DFT results

CuPS2 [Pnma] was studied in PBE+D3(BJ), where its average volume per atom equals 17.5 A^3/atom.
ordered W$_{0.75}$Mo$_{0.25}$Te$_{2}$ [Pm] was studied in PBE+D3(BJ), where its unit-cell parameter a equals 6.278 Å, its lattice parameter b equals 3.488 Å, its unit-cell parameter c equals 13.49 Å, its ρ equals 9.379 g/cm3, its mean NN distance equals 2.743 Å and its lattice parameter β (conventional cell) equals 91.90 degrees.
Within GLLB-SC, CdSnO2 [P4/nmm] (at 2 GPa) is found to have a harmonic average of the effective mass of holes over crystal directions of 0.819 mₑ.
ScAl$_{3}$O$_{6}$ [Cm] was studied in vdW-DF-cx, where its harmonic average of the effective mass of holes over crystal directions equals 3.600 mₑ.
Within Stillinger-Weber (force field), CdZnS2 [P3m1] (+4.5% biaxial strain in the (11-20) plane) is found to have a strain energy of 35.47 meV atom⁻¹ and an average in-plane stress (tensile positive) of 5.306 GPa.
ZnSn$_{3}$O$_{4}$ [I4mm] (+2% uniaxial deformation along [001], cell otherwise fixed) was studied in PBE+U+D3(BJ)-ATM, where its harmonic average of the effective mass of holes over crystal directions equals 1.165 mₑ, its strain energy equals 0.662 meV atom⁻¹ and its stress along the uniaxial loading direction (positive for tension) equals 0.578 GPa.
Within MACE-MPA-0 (machine-learned potential), Al$_{4}$Sb$_{3}$Bi [Pmm2] is found to have a lowest optical phonon frequency at Γ (imaginary shown as negative) of 52.54 cm⁻¹.
Within PBE, Hf5C2N3 [R-3m] (+2.4% biaxial strain in the (0001) plane, other dimensions held) is found to have a theoretical energy gap of 0.00 eV.
Pb$_{3}$SnZr$_{2}$O$_{9}$ [Cmmm] (at 12 gigapascals) was studied in r2SCAN, where its unit-cell parameter a equals 5.728 Å, its lattice parameter b equals 17.21 Å, its unit-cell parameter c equals 4.051 Å, its ρ equals 8.873 g/cm3 and its mean NN distance equals 2.153 Å.
Within HSE06, ordered Mg$_{0.25}$Zn$_{0.75}$O [P3m1] is found to have a theoretical energy gap of 2.88 eV. In the lab, Mg0.25Zn0.75O (alloy, wurtzite, P63mc) shows a band gap of 3.8 eV (film, 300 K, optical absorption).
Hf$_{2}$S$_{2}$SeTe [Pm] was studied in PBE+D3(BJ) (remark: doubtful: the average over energy may be far from the value at the Fermi level itself, and can even change the other way), where its electronic density of states near the Fermi level (within about 0.4 eV) equals 0.324 states/eV per atom.
Within PET-OMat-S (machine-learned potential), wurtzite SiC (-0.75% (0001) biaxial strain) is found to have an average volume per atom of 10.4 A^3/atom. Measurements on unstrained SiC (P63mc) find a volume of 10.34 Å³/atom (diffraction).
rock-salt NbC [Fm-3m] (at 1.5 gigapascals) was studied in BLYP, where its electronic density of states near the Fermi level (within about 0.2 eV) equals 0.396 states/eV per atom, its mean Fermi velocity ⟨v$_{F}$⟩ equals 7.570 10⁵ m/s, its isotropically averaged Drude plasma energy equals 7.169 eV and its directionally averaged resistivity–mean free path product equals 7.345 10⁻¹⁶ Ω m².
Within PBE, tetragonal perovskite KNbO$_{3}$ (remark: doubtful: it includes the strain energy of another functional's geometry) is found to have a relative total energy (Amm2 phase taken as zero) of 2.07 meV atom⁻¹.
ordered Hg$_{0.5}$Zn$_{0.5}$S [P3m1] (-1.2% (0001) biaxial strain) was studied in PBEsol, where its average volume per atom equals 21.9 A^3/atom.
Ge4SSe2Te [Cm] was studied in PBE, where its harmonic average of the effective mass of holes over crystal directions equals 0.420 mₑ.